Simulation summary

orthorhombic NiGe [Pnma], -3.6% biaxial strain in the (001) plane; PBEsol; lattice constant a: 5.107 Å; lattice constant b: 3.335 Å; lattice constant c: 6.005 Å; density: 8.529 g/cm³; mean distance to the nearest neighbour: 2.306 Å; shortest distance from Ni to its first shell of neighbours: 2.306 Å [observed: NiGe (Pnma): a = 5.4, b = 3.45, c = 5.85 Å (powder, X-ray diffraction, on the paper's own axes)]
VTa2NbC4 [Pmm2]; PBEsol; energy of formation: -0.59 eV per atom
BaSrNBr [R3m]; LDA; computed band gap: 1.46 eV
MoSe2, atomically thin sheet; HSE06; electron affinity: 3.77 eV
Mg2AsCl [P3m1]; PBEsol; volume: 22.9 Å³ per atom
AuAg3In [R3m], -1.5% biaxial strain in the (0001) plane; PBEsol; volume: 17.6 Å³ per atom
Al4HfTiO10 [Amm2], -1.2% biaxial strain in the (001) plane; PBEsol; mean electron mass: 4.20 electron masses
zinc-blende AlAs, +2.25% biaxial strain in the (001) plane, other dimensions held; PBEsol; static permittivity: 12.1 [observed: unstrained AlAs (F-43m): static permittivity = 10.06 (300 K, derived from the measured refractive index)]